{"compound": "Ag2PdY3", "space_group": "P4/mmm, tetragonal", "method": "r²SCAN", "theoretical density [g/cc]": 7.078, "average distance from each atom to its closest neighbor [Å]": 3.081, "lattice parameter a [Å]": 3.559, "cell length c [Å]": 10.90, "avg. NN distance at the Pd site (8 neighbors) [Å]": 3.039}
{"compound": "SnInTi6", "space_group": "Pm-3, cubic", "method": "r²SCAN", "theoretical density [g/cc]": 6.018, "average distance from each atom to its closest neighbor [Å]": 2.692, "lattice parameter a [Å]": 5.238, "avg. NN distance at the Ti site (14 neighbors) [Å]": 3.043}
{"compound": "HfAg2Br5I", "space_group": "I4mm, tetragonal", "method": "r2SCAN+rVV10", "theoretical density [g/cc]": 4.838, "average distance from each atom to its closest neighbor [Å]": 2.668, "lattice parameter a [Å]": 7.473, "cell length c [Å]": 11.32, "avg. NN distance at the Ag site (14 neighbors) [Å]": 4.038}
{"compound": "NaMgRbTe2", "space_group": "I-4m2, tetragonal", "method": "GGA-PBEsol", "theoretical density [g/cc]": 3.792, "average distance from each atom to its closest neighbor [Å]": 3.123, "lattice parameter a [Å]": 4.730, "cell length c [Å]": 15.19, "avg. NN distance at the Na site (8 neighbors) [Å]": 3.131}
{"compound": "La2CdZnSb2O2", "space_group": "P-4m2", "method": "GGA-PBEsol", "theoretical density [g/cc]": 7.068, "average distance from each atom to its closest neighbor [Å]": 2.604, "lattice parameter a [Å]": 4.248, "cell length c [Å]": 9.518, "avg. NN distance at the Sb site (4 neighbors) [Å]": 2.807}
{"compound": "GaNiF6", "space_group": "R-3, rhombohedral", "system": "↑↓↑↓ spin stacking of (0001) planes", "method": "GGA-PBEsol", "theoretical density [g/cc]": 4.521, "average distance from each atom to its closest neighbor [Å]": 1.878}
{"compound": "Ti5Ta4Cu", "space_group": "P4/mmm", "method": "GGA-PBEsol", "theoretical density [g/cc]": 10.45, "average distance from each atom to its closest neighbor [Å]": 2.755, "lattice parameter a [Å]": 3.189, "cell length c [Å]": 16.04, "avg. NN distance at the Cu site (8 neighbors) [Å]": 2.701}
{"compound": "Nb5TaP6", "space_group": "R3, rhombohedral", "method": "r²SCAN", "theoretical density [g/cc]": 5.804, "average distance from each atom to its closest neighbor [Å]": 2.408, "lattice parameter a [Å]": 6.038, "cell length c [Å]": 22.60, "avg. NN distance at the P site (4 neighbors) [Å]": 2.424}
{"compound": "Rb2I3BrF2", "space_group": "Pmm2, orthorhombic", "method": "HSE", "theoretical density [g/cc]": 3.938, "average distance from each atom to its closest neighbor [Å]": 2.607}
{"compound": "InRbTe", "space_group": "Cmcm, orthorhombic", "method": "r²SCAN", "theoretical density [g/cc]": 4.568, "average distance from each atom to its closest neighbor [Å]": 3.197, "lattice parameter a [Å]": 4.501, "length of lattice vector b [Å]": 19.27, "cell length c [Å]": 5.497, "avg. NN distance at the Rb site (8 neighbors) [Å]": 3.763}
{"compound": "Cr2Ir3Pt3", "space_group": "Fmmm", "method": "r²SCAN", "theoretical density [g/cc]": 18.45, "average distance from each atom to its closest neighbor [Å]": 2.715, "lattice parameter a [Å]": 7.671, "length of lattice vector b [Å]": 7.689, "cell length c [Å]": 7.726, "avg. NN distance at the Pt site (12 neighbors) [Å]": 2.721}
{"compound": "PtSe2", "space_group": "R-3m, rhombohedral", "method": "r2SCAN+D3(BJ)", "theoretical density [g/cc]": 8.682, "average distance from each atom to its closest neighbor [Å]": 2.508, "lattice parameter a [Å]": 3.693, "cell length c [Å]": 17.15, "avg. NN distance at the Pt site (6 neighbors) [Å]": 2.508, "observed": "PtSe2 (P-3m1): density = 9.53 g/cm³"}
{"compound": "AgAu6Fe2", "space_group": "C2/m, monoclinic", "method": "GGA-PBEsol", "theoretical density [g/cc]": 16.23, "average distance from each atom to its closest neighbor [Å]": 2.778, "lattice parameter a [Å]": 8.850, "length of lattice vector b [Å]": 3.995, "cell length c [Å]": 8.496, "cell angle beta (conventional cell) [°]": 107.3}
{"compound": "Ta3Ir3Cu4", "space_group": "P3m1", "method": "r²SCAN", "theoretical density [g/cc]": 15.62, "average distance from each atom to its closest neighbor [Å]": 2.705, "lattice parameter a [Å]": 2.754, "cell length c [Å]": 22.23, "avg. NN distance at the Ir site (12 neighbors) [Å]": 2.729}
{"compound": "KPb2F5", "space_group": "I4/mmm", "method": "rev-vdW-DF2", "theoretical density [g/cc]": 6.323, "average distance from each atom to its closest neighbor [Å]": 2.400, "lattice parameter a [Å]": 4.634, "cell length c [Å]": 13.42, "avg. NN distance at the K site (12 neighbors) [Å]": 3.020}
{"compound": "UCs2Br6", "space_group": "Fm-3m, cubic", "method": "GGA-PBEsol", "theoretical density [g/cc]": 4.901, "average distance from each atom to its closest neighbor [Å]": 3.003, "lattice parameter a [Å]": 11.01, "avg. NN distance at the Cs site (12 neighbors) [Å]": 3.891, "observed": "a = 11.07 Å (X-ray powder diffraction)"}